DFT results

compound & symmetry & system & method & remark & result & experiment \\
\hline
TeSe$_{2}$ & - & nanosheet & HSEsol & - & electron affinity (EA) 3.76 eV & - \\
La$_{3}$InGa & #69 & - & HSE03 & - & calculated energy gap 0.00 eV & - \\
LuPb$_{2}$(001) surface & #139 & 11.0 Å film & PBEsol & - & calculated energy gap 0.00 eV & - \\
ordered TiBr$_{0.5}$I$_{2.5}$ & #38 & Cl-on-I substitution (site 3 of 3), 1 in 20 & LDA & - & total spin magnetic moment of the cell 4 Bohr magnetons; largest local spin magnetic moment μ$_{spin}$ 0.550 Bohr magnetons & - \\
Pd$_{2}$CuAl$_{4}$ & #123 & Sn-on-Al substitution, 1 in 16 & r2SCAN & - & D(E) averaged from about 0.4 eV below to about 0.4 eV above E$_{F}$ 0.276 states/eV per atom & - \\
Na$_{2}$CdSTe(11$\bar{2}$0) surface & #156 & 11.4 Å film & LDA & - & IP 4.88 eV & - \\
Cs$_{2}$SrPb$_{2}$Se$_{4}$(100) surface & #12 & 8.3 Å film & PBEsol & - & surface formation energy 0.14 J/m² & - \\
La$_{5}$Ag$_{4}$Cu & #123 & - & r2SCAN & - & D(E) averaged from about 0.2 eV below to about 0.2 eV above E$_{F}$ 0.881 states/eV per atom & - \\
ordered SnGe$_{0.5}$Si$_{1.5}$C & #25 & - & LAK & doubtful: it includes the strain energy of another functional's geometry & energy of mixing ΔE$_{mix}$ (reference states: Ge$_{3}$Si$_{3}$C$_{2}$ and Sn$_{3}$Si$_{3}$C$_{2}$, both in space group Pmm2) 99.20 meV per atom & - \\
inverse spinel Fe$_{3}$O$_{4}$ & - & Re-on-Fe substitution (6-fold site), 16.7% Re & HSE06 & doubtful & total spin magnetic moment of the cell 19 Bohr magnetons; largest local spin magnetic moment μ$_{spin}$ 4.063 Bohr magnetons & - \\
In$_{2}$Te$_{3}$ & #12 & - & HSE06+D3 & - & unit-cell edge length a 15.35 Å; b-axis length 4.229 Å; c 11.28 Å; calculated density 5.611 g/cc; mean nearest-neighbour (NN) spacing 2.790 Å; lattice parameter β (conventional cell) 98.16 degrees & In2Te3 (F-43m): density 5.798 g/cm³ (X-ray) \\
BaYCu$_{2}$Ge$_{2}$ & #164 & neutral Y vacancy, 24-atom cell, from the pure elements & MACE-MPA-0 (machine-learned potential) & - & defect formation enthalpy ΔH$_{f}$ 3.45 eV & - \\
Rh$_{7}$Co$_{2}$(10$\bar{1}$0) surface & #162 & 7.9 Å film & PBEsol & not the ground state & workfunction 4.55 eV & - \\
Ta3WTi2C6 & P-1 & neutral Ta vacancy (site 1 of 2), 24-atom cell & r²SCAN+D3(BJ)-ATM & - & D(E) averaged from about 0.4 eV below to about 0.4 eV above E$_{F}$ 0.261 states/eV per atom & - \\
Ca2CoNiN2 & Pmmm & neutral N vacancy (next to 2 Co), 24-atom cell & PBEsol & doubtful: the cells may be in different spin or electronic states, so their differences needn't come from the stated change & D(E) averaged from about 0.4 eV below to about 0.4 eV above E$_{F}$ 0.640 states/eV per atom & - \\
RbNbO$_{3}$ & #160 & - & PBEsol & doubtful & hole effective mass m$_{h}$* harmonically averaged over directions 1.710 m_0 & - \\
Hf$_{2}$Ir & #140 & Ag-on-Ir substitution, 25% Ag & PBEsol+SOC & - & D(E) averaged from about 0.4 eV below to about 0.4 eV above E$_{F}$ 1.100 states/eV per atom & - \\
Sc6ZnBi2 & P-62m & (10-10) surface, 20.2 Å film & r²SCAN+D3(BJ)-ATM+SOC & - & workfunction 3.38 eV & - \\
YB$_{4}$ & #127 & Mo-on-Y substitution, 1 in 8 & BEEF-vdW & doubtful: it includes the strain energy of another functional's geometry & substitution energy 4.76 eV & - \\
KLi$_{2}$F$_{3}$ & #139 & - & PBEsol & - & average electron effective mass 0.62 m_0 & - \\
Mg$_{2}$ZnS$_{2}$Se & #36 & - & PBEsol & - & formation enthalpy -1.16 eV per atom & - \\
Cr12FeRu2 & I4/m & - & r2SCAN & doubtful & D(E) averaged from about 0.4 eV below to about 0.4 eV above E$_{F}$ 0.905 states/eV per atom; DOS spin polarization near E$_{F}$ -1.41 %; largest local spin magnetic moment μ$_{spin}$ 2.589 Bohr magnetons; energy of mixing ΔE$_{mix}$ (reference states: Cr$_{4}$Ru and Cr$_{4}$Fe, both in space group I4/m) -8.886 meV per atom & - \\
Y$_{2}$Pt$_{2}$In$_{3}$(001) surface & #12 & 13.6 Å film & r2SCAN & - & D(E) averaged from about 0.2 eV below to about 0.2 eV above E$_{F}$ 0.542 states/eV per atom & - \\
ordered InSb$_{0.5}$P$_{0.5}$ & #115 & - & LDA (VWN) & doubtful: it includes the strain energy of another functional's geometry & energy of mixing ΔE$_{mix}$ (reference states: InP and InSb, both in space group F$\bar{4}$3m) 48.27 meV per atom & - \\
Co$_{3}$NiSi$_{8}$ & #12 & neutral Co-on-Si antisite (site 4 of 4), 36-atom cell, from the pure elements & SevenNet-l3i5 (machine-learned potential) & - & defect formation enthalpy ΔH$_{f}$ 0.65 eV & - \\
ReTa3Se8 & #44 & neutral Se vacancy (V_Se) (site 1 of 4), 24-atom simulation cell, with respect to the elemental phases & rVV10 & - & defect formation enthalpy ΔH$_{f}$ 2.97 eV & - \\
Ca$_{5}$Ag$_{4}$Zn & - & (101)-oriented film, about 7 Å thick ({510} on the underlying cubic axes), with Au for the outermost Ag & HISS+SOC & - & workfunction 3.27 eV & - \\
Li$_{3}$Cu$_{2}$O$_{4}$ & #12 & - & PBEsol & - & unit-cell edge length a 9.914 Å; b-axis length 2.764 Å; c 7.165 Å; calculated density 4.041 g/cc; mean nearest-neighbour (NN) spacing 1.902 Å; lattice parameter β (conventional cell) 117.5 degrees & a = 9.946, b = 2.778, c = 7.26 Å (powder, diffraction, on the paper's own axes) \\
ordered Cu$_{2}$ZnAl$_{1.75}$Ga$_{0.25}$ & #42 & - & SevenNet-l3i5 (machine-learned potential) & - & transverse elastic wave velocity in the polycrystal 2.199 km/s; Debye temperature (elastic) 300.7 K & - \\
Y2TeSe2 & C2/m & - & r2SCAN & - & cell volume per atom 31.1 A^3/atom & - \\
Mg$_{4}$MnSTe$_{4}$(100) surface & #82 & 19.7 Å film & r2SCAN & - & largest local spin magnetic moment μ$_{spin}$ 4.441 Bohr magnetons & - \\
ordered CoPTe$_{0.625}$Se$_{0.375}$ & #1 & - & HSE06 & - & calculated energy gap 1.08 eV & - \\